DFT results

corundum-type indium sulfide, germanium incorporated on the indium sublattice, 1 in every 12 substituted | DFT (PBE) (remark: doubtful: the moment doesn't fit the electron count, so bands are partly filled on this k-mesh) | net μ_spin per cell: 0.876 μB | largest on-site spin moment: 0.165 μB
barium niobium ruthenium oxide (Ba₂NbRuO₆) (#225) | MACE-MPA-0 (machine-learned potential) | bulk modulus K: 157 GPa
wurtzite ZnTe (P63mc), (11-20) surface, 6.5 Å film | DFT (PBE) | ionization energy: 5.49 eV; vs measured: ZnTe (cubic): ionisation energy 5.76 eV (298 K, photoelectric threshold)
trigonal tellurium | DFT (PBEsol) | unit-cell edge length a: 4.297 angstrom | c-axis length: 5.950 angstrom | mass density: 6.682 g/cm3 | mean nearest-neighbour distance: 2.904 angstrom | minimum interatomic distance: 2.904 angstrom; vs measured: a = 4.45, c = 5.93 Å (α), density 6.24 g/cm³ (hexagonal-rhombohedral, 293 K)
Cd2SeTe (P3m1), (11-20) surface, 9.1 Å film | r2SCAN meta-GGA | calculated E_g^dir: 1.844 eV
aluminum nitride, neutral vacant aluminum site, supercell of 36 atoms | LAK | net μ_spin per cell: 3 μB | largest on-site spin moment: 0.478 μB
diruthenium phosphide (#225) | DFT-LDA | N(E) within ~0.2 eV of E_F: 1.254 states/eV per atom | Fermi velocity averaged over the Fermi surface: 4.946 10⁵ m/s
wurtzite gallium phosphide (#186) | DFT-LDA | calculated band gap: 1.27 eV; vs measured: GaP (P63mc): band gap 2.19 eV (nanostructure, film, 10 K, photoluminescence excitation)
Pt3Fe (P4/mmm) | DFT-LDA | N(E) within ~0.4 eV of E_F: 1.021 states/eV per atom | largest on-site spin moment: 3.049 μB; vs measured: Pt3Fe (Cu3Au type, Pm-3m): ordered moment 3.3 μB (for Fe, atomically ordered, neutron diffraction)
Tl₃AsSe₂S (#8), neutral vacant arsenic site, supercell of 28 atoms | r2SCAN meta-GGA (remark: doubtful) | net μ_spin per cell: 0.222 μB | largest on-site spin moment: 0.018 μB
In₂AsSb (#156), (112̄0) surface plane, 8.9 Å thick | PBE+D3(BJ) (remark: doubtful: it includes the strain energy of another functional's geometry) | γ_surf: 0.47 J/m2
InGaO3 (R-3), (0001) surface, 19.1 Å film | PBE+D3(BJ) | ionization energy: 6.21 eV